Computed values

In experiments on unstrained MgO (rocksalt, Fm-3m), the highest zone-centre phonon is 401 cm⁻¹ (powder, IR absorption).
Task: estimate the PET-OMat-S (machine-learned potential) result for MgO (P42/mnm) (on the lattice of ZnO) (remark: without LO-TO splitting).
Answer: top zone-centre optical mode 591 cm-1